First-principles data

We ran PET-OMat-S (machine-learned potential) on WRu3CoSi5 (P4mm) and found that its B0 is 229 GPa.

We ran DFT (r2SCAN) on HgSnSTe (I-4m2) (same cell size and shape as PbSnSTe) and found that its R(589 nm) is 52.52 %, its 589 nm refractive index is 3.725, its extinction coefficient at 589 nm is 3.010, its 193 nm refractive index is 1.305 and its extinction coefficient at 193 nm is 1.452.

When rubidium tetrafluoroaurate (RbAuF4) (P4/mmm) is calculated with DFT (r2SCAN) (remark: doubtful), the shortest Au–neighbor distance in the first coordination shell is 1.980 Å.

When PdCuSn4 (P4/mmm) is calculated with PET-OMAD-S (machine-learned potential), the polycrystalline shear modulus in the Voigt-Reuss-Hill approximation is 16.03 GPa, the E_VRH is 45.02 GPa, the C11 is 97.91 GPa, the C12 is 77.62 GPa, the C13 is 60.28 GPa and the C33 is 116.3 GPa.

We ran DFT (r2SCAN) on Mn2PtPdNi2 (P4/mmm) and found that its B0 is 170 GPa.

When YFeB (P4/nmm) (+2% biaxial strain in the (001) plane) is calculated with PBEsol+DMFT, the largest screened d-shell local moment in the paramagnetic phase is 0.371 μB, the max. d-shell μ_inst is 1.726 μB and the quasi-particle mass in units of the bare band mass is 1.281.

When CuAlSTe (Ama2) is calculated with MACE-MPA-0 (machine-learned potential), the polycrystalline shear modulus in the Voigt-Reuss-Hill approximation is 19.63 GPa, the E_VRH is 52.41 GPa, the maximum phonon frequency at Γ (simulation cell) is 374.4 cm^-1, the energy relative to the ordered I212121 structure is 27.91 meV/atom, the isotropic Poisson ratio (VRH) is 0.335 and the longitudinal wave velocity of the polycrystalline aggregate is 4.203 km/s.

We ran PET-OMat-S (machine-learned potential) on ordered Mg0.5Zn0.5ZrPt2 (R-3m) (remark: without LO-TO splitting) and found that its ω_max(Γ) is 274 cm^-1.

We ran DFT (PBEsol) on Ba2CuO3 (Immm) ([010] axis strained uniaxially by -1.2%) and found that its atomic volume is 16.5 Å^3/atom.

Measurements on V2MoO8 (Cmm2) find a = 3.62, b = 19.4, c = 4.13 Å (diffraction, on the paper's own axes). When V2MoO8 (Cmm2) ([100] axis strained uniaxially by +1.5%) is calculated with DFT (r2SCAN), the cell parameter a is 3.710 Å, the crystallographic density Dx is 3.773 g/cm³, the average nearest-neighbor distance ⟨dNN⟩ is 1.735 Å, the maximum distance from Mo to its first-shell neighbors is 1.900 Å and the average transverse strain is -0.606 %.

We ran HSE12s on Nb3Pd4Si4 (Immm) and found that its density of states N(E) averaged over approximately EF ± 0.4 eV is 0.399 states/eV per atom.

When LaMn2SiN (Cmcm) ([100] axis strained uniaxially by -0.75%) is calculated with DFT (r2SCAN), the maximum distance from N to its first-shell neighbors is 1.927 Å and the average transverse strain is 0.205 %.